Calculated properties

hexagonal AsSn₂Ti₆ (P6̄2m) was studied in r2SCAN+SOC, where its density of states within about 0.2 eV of the Fermi level equals 0.607 states/eV per atom. monoclinic FeO₆RuSb₂ (Cm) (ε_[100] = -4.5%, uniaxial) was studied in DFT-PBEsol, where its volume equals 12.7 Å³ per atom. Within PBEsol+DMFT, orthorhombic Cs₂Li₂O₄Rh (Immm) (ε_biax = +2% in the (001) plane) is found to have a largest lasting moment of a d shell in the paramagnet of 0.751 μB and a largest instantaneous moment of a d shell of 1.407 μB. HgCl2 (P-3m1) was studied in HSE06+D3 (remark: doubtful: two programs disagree under rev-vdW-DF2), where its volume equals 26.4 Å³ per atom. Experiment gives HgCl2 (Pnma) a volume of 27.37 Å³/atom (diffraction). Within PET-OMat-S (machine-learned potential), Hg2SnSTeSe (Cmcm) is found to have a lowest optical phonon at the zone centre (negative if imaginary) of -87.21 cm⁻¹. Within DFT-PBEsol, orthorhombic Al₃Ge₃Ir₂Rh₄ (Pmmm) is found to have an energy of formation of -0.63 eV per atom. LiAlTiSe4 (I-4) was studied in DFT-PBEsol, where its elastic constant C13 equals 20.22 GPa, its elastic constant C33 equals 36.72 GPa, its elastic constant C44 equals 13.78 GPa, its median energy of the optical transitions equals 3.869 eV, its Poisson's ratio (Hill average) equals 0.297 and its longitudinal speed of sound in a polycrystal equals 3.047 km/s. Within DFT-PBEsol, trigonal Cd₂HgMgTe₄ (P3m1) (P3m1-type order, 30% pairs of dissimilar atoms) is found to have a volume of 33.9 Å³ per atom. Ru3Rh4Co (Amm2) was studied in MS-PBEl (remark: doubtful: it includes the strain energy of another functional's geometry), where its energy of formation equals 0.09 eV per atom. cubic F₆MgMnRb₂ (Fm3̄m) (ferromagnetic) was studied in DFT-PBEsol, where its shear modulus (Hill average) equals 37.53 GPa, its Young's modulus (Hill average) equals 95.90 GPa, its elastic constant C11 equals 122.7 GPa, its elastic constant C12 equals 46.49 GPa, its elastic constant C44 equals 37.16 GPa and its largest spin moment on one atom equals 4.551 μB. Within DFT-r2SCAN, orthorhombic Ba₂BiO₆Ta (Amm2) is found to have an energy of formation of -2.68 eV per atom. Within rev-vdW-DF2, monoclinic H₂ILi (P2₁/m) is found to have a density of 2.789 g/cm³, a lattice constant a of 4.124 Å, a lattice constant b of 4.138 Å and a β of the conventional cell of 90.22 °. Within DFT-r2SCAN, Cs3FeS4 (I4/mmm) (remark: not the ground state) is found to have a volume of 35.6 Å³ per atom. hexagonal AlAuNiPd₃ (P6̄m2) was studied in PET-OMat-S (machine-learned potential), where its lowest optical phonon at the zone centre (negative if imaginary) equals -66.84 cm⁻¹. cubic Ca₃O₄Sr (Pm3̄m) was studied in SevenNet-l3i5 (machine-learned potential), where its shear modulus (Hill average) equals 63.95 GPa, its Young's modulus (Hill average) equals 157.6 GPa, its elastic constant C11 equals 187.5 GPa, its elastic constant C12 equals 53.16 GPa, its elastic constant C44 equals 61.91 GPa and its Poisson's ratio (Hill average) equals 0.232. Within r2SCANh, tetragonal PbS₂Zn (I4̄2d) is found to have a calculated band gap of 2.03 eV. orthorhombic CrPRu (Pnma) (at 7.5 GPa) was studied in r2SCANh, where its calculated smallest direct gap equals 0.651 eV, its largest spin moment on one atom equals 3.385 μB and its median energy of the optical transitions equals 2.589 eV. Within r2SCAN+D3(BJ), C9H5N (P-1) (at 0.5 GPa) (remark: without LO-TO splitting) is found to have a top optical phonon of 3216 cm⁻¹. Within DFT-HSE06, chalcopyrite CuGaS₂ (remark: doubtful: two programs disagree under PBEsol) is found to have a calculated smallest direct gap of 2.203 eV. Experimentally, it has a band gap of 2.43 eV (chalcopyrite, 300 K). tetragonal Co₄GePd₄Si₃ (I4mm) was studied in HISS, where its calculated band gap equals 0.00 eV. Within PBEsol+DMFT, Ta2VWN4 (P3m1) (-3.6% biaxial strain in the (0001) plane, other dimensions held) is found to have a largest lasting moment of a d shell in the paramagnet of 0.014 μB, a largest instantaneous moment of a d shell of 1.670 μB and a mass enhancement of the quasiparticles of 1.043. ScInAlN3 (P3m1) (+2.4% uniaxial strain along [0001]) was studied in DFT-r2SCAN, where its lattice constant a equals 3.370 Å, its lattice constant c equals 16.58 Å, its density equals 4.659 g/cm³, its mean distance to the nearest neighbour equals 2.020 Å, its shortest distance from In to its first shell of neighbours equals 2.115 Å and its longest distance from In to its first shell of neighbours equals 2.229 Å. Ta3Os (Pm-3n) (+0.75% uniaxial strain along [110]) was studied in DFT-PBEsol, where its volume equals 16.8 Å³ per atom. Within rVV10, rhombohedral C₆H₁₈Cr₂N₁₂ (R3̄) (ε_[11̄00] = -0.8%, uniaxial) (remark: doubtful) is found to have a mean electron mass of 5.10 electron masses.